DFT results

| formula | symmetry | case | method | remark | calculated min. direct gap [eV] | experiment |
|---|---|---|---|---|---|---|
| AlN | F-43m | - | PBE0@PBE | - | 6.216 | AlN (F-43m): smallest direct gap 5.93 eV (film, spectroscopic ellipsometry) |
| MgTe(110) | Fm-3m, no. 225 | 8.4 Å slab | PBE0@PBE | - | 2.270 | bulk MgTe (F-43m): band gap 3.6 eV |
| 3R-MoSSe | R3m | sheet, 2 layers | optB88-vdW | - | 0.906 | - |
| Ga2NAs | P3m1 | (11-20) surface, 3.6 Å film | r2SCAN+rVV10 | - | 2.344 | - |
| Cs$_{4}$RhCuC$_{4}$(11-20) | P-3m1, no. 164 | 11.2 Å slab | PBEsol | - | 0.911 | - |
| CdZnS2 | P3m1 | - | HSE06@PBE | - | 2.429 | - |
| MgO(110) | Fm-3m, no. 225 | 9.0 Å slab | LDA (VWN) | - | 2.017 | bulk MgO (rock-salt, Fm-3m): band gap 7.8 eV (approximate) |
| AlBN2 | R3m | (11-20) surface, 7.2 Å film | rev-vdW-DF2 | - | 1.907 | - |
| Ga$_{2}$NP(11-20) | P3m1, no. 156 | 5.3 Å slab | PBE | - | 1.170 | - |
| Bi2Sb2Se3S3 | Cm | sheet, 2 layers | WC | - | 0.375 | - |
| SnGePI | Pmn2$_{1}$, no. 31 | freestanding sheet, 2-layer slab | GLLB-SC | doubtful: the k-points may have missed a band edge, or a crossing of bands | 1.728 | - |
| SnSi$_{2}$Ge$_{3}$(100) | I-4m2, no. 119 | slab thickness 8.1 Å, H-passivated | HSE06 | - | 1.538 | - |
| InSbSeTe$_{2}$ | R3m, no. 160 | freestanding sheet, 1 layer thick | r2SCAN | - | 0.902 | - |
| HgTe(110) | F-43m, no. 216 | 4.6 Å slab | PBEsol | - | 1.328 | bulk HgTe (F-43m): band gap 0.0 eV (300 K) |
| Cs$_{2}$HF | R-3m, no. 166 | - | PBEsol | - | 3.361 | - |
| Ruddlesden-Popper Ba$_{2}$PbO$_{4}$ | - | - | PBE0@PBE | - | 3.774 | - |
| chalcopyrite AgGaS$_{2}$(110) | - | 8.0 Å slab | PBE+D3(BJ) | - | 2.035 | bulk AgGaS2 (chalcopyrite, I-42d): band gap 2.73 eV (300 K) |
| 3R-CuInO$_{2}$(11-20) | - | 10.1 Å slab | LDA | doubtful: the gap is so narrow that the bands may be crossed or inverted | 0.070 | - |
| InAlP2 | Pmn21 | (100) surface, 4.0 Å film | HSE06 | - | 2.993 | In0.5Al0.5P (zincblende random alloy, F-43m): smallest direct gap 2.6 eV (film, low-temperature optical absorption) |
| Ga$_{2}$Al$_{3}$P$_{4}$As(11-20) | R3m, no. 160 | 3.9 Å slab | PBE | - | 2.140 | - |
| BiSbSe$_{3}$ | R3m, no. 160 | freestanding sheet, 1 layer thick | HSE06@PBE | - | 1.474 | - |
| Ga$_{4}$AlAs$_{5}$ | R3m, no. 160 | - | optB88-vdW | - | 0.262 | Al0.2Ga0.8As (alloy, F-43m): band gap 1.76 eV (film, low temperature, -400 mV bias, photocurrent onset) |
| InGaS$_{3}$(10-10) | R32, no. 155 | 7.4 Å slab | vdW-DF-cx | - | 1.457 | bulk InGaS3 (P61): band gap 2.73 eV (imaging spectroscopic ellipsometry) |
| In$_{3}$Al$_{2}$GaP$_{3}$As$_{3}$ | Cm, no. 8 | - | PBE0@PBE | - | 2.445 | - |